Hf$_{4}$Al$_{3}$ intermetallic [P6/mmm, hexagonal], +1.5% biaxial strain in the (0001) plane by DFT-r2SCAN → a-axis lattice constant 5.405 Å, c 5.361 Å, crystal density 9.732 g cm⁻³, mean distance to the closest neighbouring atom 2.782 Å, minimum distance from Hf to its nearest neighbors 2.581 Å, longest center-to-vertex distance in the Hf coordination polyhedron 3.377 Å; vs experiment: unstrained Hf4Al3 (P6/mmm): a = 5.334, c = 5.429 Å (powder), density 9.844 g/cm³ (X-ray)